Calculated properties

formula	case	theory	remark	basal-plane Drude plasma energy ħω_p [eV]	ω$_p$ ∥ c [eV]	experiment
WC-type niobium mononitride	at 9 GPa	AM05	doubtful	1.861	1.556	NbN (Fm-3m): plasma energy 10.6 eV (film, ellipsometry)